GFN1-xTB (tight binding) gives rock-salt TiC [Fm$\bar{3}$m, cubic] (+2% uniaxial strain along [001]) a V/N of 9.9 Å3/atom. Experiment gives unstrained TiC (Fm-3m) a volume of 10.13 Å³/atom (diffraction).

PBEsol gives a sheet of ZrTe2 (+1% uniaxial strain along a shortest lattice vector) a N(E) within ~0.2 eV of E$_{F}$ of 0.323 states/eV per atom, an E(ε) − E(0) of 0.731 meV/atom and a 2D uniaxial stress σ (positive in tension) of 0.424 N/m.

rSCAN gives Sr$_{2}$CeWS$_{6}$ [P4/mmm, tetragonal] (at 2 GPa) (remark: doubtful) a N(E) within ~0.2 eV of E$_{F}$ of 0.433 states/eV per atom and a maximum atom-resolved spin moment of 0.002 Bohr magnetons.

PET-OMat-S (machine-learned potential) gives Na$_{2}$FeO$_{4}$ [Cmcm, orthorhombic] (-2.4% biaxial strain in the (001) plane) a softest optical mode frequency at q = 0 (negative if unstable) of 37.41 cm-1.

PBEsol predicts that a sheet of WS2 (+0.5% biaxial strain in its plane) has an ionization potential (IP) of 5.76 eV.

PET-MAD-S 1.6+D3(BJ) (machine-learned potential) predicts that InTe [P6$_{3}$/mmc, hexagonal] (-1.2% biaxial strain in the (0001) plane) (remark: without LO-TO splitting) has a top zone-centre optical mode of 212 cm-1.

PBE predicts that K$_{2}$Fe$_{12}$P$_{7}$ [P$\bar{6}$, hexagonal] has a net magnetic moment μ of 0.51 μB per atom.

SevenNet-0 (machine-learned potential) gives Li$_{2}$HfWO$_{6}$ [R3, rhombohedral] an elastic stiffness constant C$_{44}$ of 87.25 GPa, a ν$_{H}$ of 0.244, a v$_{L}$ (polycrystal) of 5.559 km/s, a polycrystalline transverse sound velocity of 3.237 km/s and an elastic Debye temperature θ$_{D}$ of 479.8 K.

PET-MAD-S 1.6 (machine-learned potential) gives NbMo$_{5}$ [Cmmm, orthorhombic] (+1% biaxial strain in the (001) plane) an E(ε) − E(0) of 3.106 meV/atom and a ⟨σ$_{∥}$⟩ (tension positive) of 3.058 GPa.

r²SCAN+rVV10 predicts that Mg$_{4}$HfZrO$_{8}$ [C2/m, monoclinic] has a m$_{e}$* of 1.19 m_e.

PBEsol predicts that PtNi$_{3}$GeSi$_{3}$ [Pm, monoclinic] (-3% uniaxial strain along [100]) has a lattice parameter a of 5.107 Å, a unit-cell parameter b of 3.492 Å, a c of 5.751 Å, a crystallographic density D$_{x}$ of 8.551 g cm⁻³, an average nearest-neighbor distance of 2.312 Å and a min. Ge–1NN distance of 2.357 Å.

PBE+D3(BJ) predicts that Cd$_{2}$SbBr [P3m1, trigonal] (at 8 GPa) has a theoretical bandgap energy of 0.00 eV.

PBE+U gives GdCo2Al9 [P6/mmm] a net magnetic moment μ of 0.63 μB per atom.

MACE-MPA-0 (machine-learned potential) predicts that KTiPBr [R3m, rhombohedral] has a V/N of 25.1 Å3/atom.

PBE+U predicts that CuCo2BiO4 [C2/m] (at 20 GPa) (remark: doubtful) has a N(E) within ~0.2 eV of E$_{F}$ of 0.220 states/eV per atom.

PBE gives GeSi$_{6}$C$_{6}$Sn [R3m, rhombohedral] (+2% uniaxial strain along [11-20]) a N(E) within ~0.4 eV of E$_{F}$ of 0.118 states/eV per atom, an E(ε) − E(0) of 3.829 meV/atom and an applied uniaxial stress (σ > 0 for tension) of 5.179 GPa.

revPBE gives fcc Au (+1.6% biaxial strain in the (001) plane) a theoretical bandgap energy of 0.00 eV. When unstrained Au (Fm-3m) is measured, the band gap is 0 eV (a metal, no gap).

rev-vdW-DF2 gives AuCu3-type LaSn$_{3}$ (remark: doubtful) a N(E) within ~0.2 eV of E$_{F}$ of 0.590 states/eV per atom.

LDA gives AlTiCN [P4/mmm, tetragonal] (on the lattice of VTiCN) an average nearest-neighbor distance of 2.054 Å and an average of the 6 shortest interatomic distances from the Al site of 2.073 Å.

HSE06 predicts that wurtzite AlN has a theoretical bandgap energy of 5.40 eV. Measurements on it find a band gap of 6.2 eV (adamantine, 300 K).

r²SCAN gives ZnTe [F$\bar{4}$3m, cubic] a theoretical E$_{g}$ (direct) of 1.846 eV. As measured, it has a band gap of 2.2 eV (cubic, 298 K).

r²SCAN+rVV10 gives SiCO$_{4}$ [Cmmm, orthorhombic] (at 5 GPa) a V/N of 7.1 Å3/atom.

r²SCAN gives HfPtGe$_{2}$ [Pmn2$_{1}$, orthorhombic] a lattice parameter a of 3.804 Å, a unit-cell parameter b of 5.801 Å, a c of 6.463 Å, a crystallographic density D$_{x}$ of 12.08 g cm⁻³, an average nearest-neighbor distance of 2.621 Å and a min. Ge–1NN distance of 2.585 Å.

HSE06@PBE predicts that ZnCdTe$_{2}$ [P$\bar{4}$m2, tetragonal] (at 3 GPa) has a theoretical bandgap energy of 1.82 eV.

PBE predicts that Cd$_{2}$HgS$_{3}$ [P3m1, trigonal] has an elastic stiffness constant C$_{33}$ of 86.37 GPa, an elastic stiffness constant C$_{44}$ of 14.73 GPa, a v$_{L}$ (polycrystal) of 3.714 km/s and an elastic Debye temperature θ$_{D}$ of 198.2 K.

rigid-ion Morse (force field) gives ilmenite-type MgGeO3 [R-3] a compression modulus of 188 GPa. Measurements on MgGeO3 (R-3) find a bulk modulus of 195 GPa (ilmenite, powder, isothermal, diamond anvil cell XRD).

MS2 gives VHfCN [I$\bar{4}$m2, tetragonal] (on the lattice of TiHfCN) a N(E) within ~0.2 eV of E$_{F}$ of 0.444 states/eV per atom.

r²SCAN predicts that alpha-LiH$_{2}$N [I$\bar{4}$, tetragonal] (-3% biaxial strain in the (110) plane) has a m$_{e}$* of 0.56 m_e.

LDA predicts that ZnSnO$_{2}$ [P4mm, tetragonal] has a V/N of 16.1 Å3/atom.

PBE predicts that elpasolite Cs2KInF6 [Fm-3m] (+1.5% shear strain between [110] and [001]) (remark: doubtful) has an orientationally averaged effective hole mass (harmonic average) of 6.934 m_e.

optB88-vdW predicts that In2Ga3Sb5 [Imm2] (-2.4% uniaxial strain along [100]) has a V/N of 32.6 Å3/atom.

GFN1-xTB (tight binding) gives InGa$_{5}$As$_{6}$ [P3m1, trigonal] (-2% uniaxial strain along [0001]) a V/N of 24.0 Å3/atom.